cobalt chromium silicide (Co2CrSi) in Fm-3m, no. 225 | BLYP | computed band gap: 0.00 eV
(100)-oriented orthorhombic bismuth triselenide surface in Pnma, no. 62, 17.5 Å thick film | HSE06@PBE | computed band gap: 1.49 eV; vs measured: bulk Bi2Se3 (tetradymite, R-3m): band gap = 0.27 eV (298 K)
sodium hexabromorhenate(IV) (Na2ReBr6), ultrathin sheet | HSE06 hybrid DFT | computed band gap: 2.89 eV
In2PBr in Pmn2_1, no. 31 | HSE06@PBE (remark: doubtful: the k-points may have missed a band edge, or a crossing of bands) | computed band gap: 0.71 eV
(0001)-oriented β-trisilicon tetranitride surface, 7.3 Å thick film | PBE+D3(BJ) | computed band gap: 1.85 eV; vs measured: bulk Si3N4 (amorphous): band gap = 5.0 eV (approximate value)
gallium aluminum indium oxide (Ga2AlInO6) in R3, no. 146 | r2SCAN meta-GGA | computed band gap: 3.44 eV
Cr-Ni compound CrNi3 in P-6m2, no. 187 | r2SCAN meta-GGA | computed band gap: 0.00 eV
aluminium antimonide (AlSb), (110) slab, 13.1 Å thick film | PBEsol+D3 | computed band gap: 0.57 eV; vs measured: bulk AlSb (F-43m): band gap = 1.6 eV
zinc cadmium indium oxide (ZnCdIn4O8) in F-43m, no. 216 | HSE06@PBE | computed band gap: 2.44 eV
4H-gallium(II) selenide, ultrathin sheet, 1L | HSE06+D3(BJ) | computed band gap: 2.97 eV; vs measured: GaSe (P63mc): band gap = 2.3 eV (film, 3 layers, 77 K, scanning tunnelling spectroscopy)
MgCdSSe in P3m1, (11-20) surface, 10.4 Å film | r2SCAN meta-GGA | computed band gap: 2.47 eV
(100)-oriented LaSbTe surface in P4/nmm, no. 129, 6.5 Å thick film | GGA-PBE | computed band gap: 0.00 eV
BaSr3F4I4 in I4mm | HSE06@PBE | computed band gap: 5.23 eV
FeAg3 in Pm-3m | DFT-LDA (remark: not the ground state) | computed band gap: 0.00 eV
barium zirconium titanium oxide (Ba2ZrTiO6) in P4/mmm, no. 123 | mBJ | computed band gap: 3.15 eV; vs measured: Ba2ZrTiO6 (alloy, Pm-3m): band gap = 3.3 eV (diffuse reflectance)
Au-Cu-Sn compound Au3CuSn4 in C2/m, no. 12, (100) slab, 11.0 Å thick film | PW91 | computed band gap: 0.00 eV
MgGeO3 in C2/m, (100) surface, 11.6 Å film | HSE06@PBE | computed band gap: 3.38 eV; vs measured: bulk MgGeO3 (Pbca): optical gap = 5.68 eV (polycrystal, 295 K, diffuse reflectance)
In2PAs in P3m1, no. 156 | PBE+D3(BJ) | computed band gap: 0.00 eV
Hf3ZrS4Se4 in P3m1, no. 156, ultrathin sheet, 2 layers thick | GGA-PBEsol | computed band gap: 0.57 eV
(110)-oriented antifluorite disodium selenide surface, 19.3 Å thick film | MS2 | computed band gap: 2.45 eV
HfZrO4 in Pmmn, (010) surface, 5.4 Å film | HSE06@PBE | computed band gap: 4.41 eV
(010)-oriented SnGeSiN4 surface in P2_1/m, no. 11, 4.7 Å thick film | HSE06@PBE | computed band gap: 1.06 eV
InGa2AsSb2 in P3m1, no. 156 | GGA-PBE | computed band gap: 0.00 eV
(11-20)-oriented R8 germanium surface, 7.5 Å thick hydrogen-passivated film | GGA-PBE | computed band gap: 0.99 eV
cesium barium iodide (CsBaI3) in Pnma, no. 62, (001) slab, 10.1 Å thick film | GGA-PBEsol | computed band gap: 3.66 eV
(10-10)-oriented Hf2CH surface in R-3m, no. 166, 5.7 Å thick film | GGA-PBEsol | computed band gap: 0.00 eV
BaPbHf2O6 in I4mm | HSE06 hybrid DFT | computed band gap: 4.88 eV
GeC7 in P-43m, no. 215 | GFN1-xTB (tight binding) | computed band gap: 4.48 eV
SnPtS2Se2 in Pm, no. 6, ultrathin sheet, 1L | HSE06 hybrid DFT | computed band gap: 1.68 eV
arsenic(III) selenide (As2Se3) in R-3m, no. 166, ultrathin sheet, 1L | r2SCAN+rVV10 | computed band gap: 0.96 eV; vs measured: bulk As2Se3 (amorphous): optical gap = 1.76 eV (300 K, liquid quenched)
SrCu2N2 in P2/m | GGA-PBE | computed band gap: 0.00 eV
B6N3Sb2P in P31m, no. 157 | PBE+rVV10L | computed band gap: 0.00 eV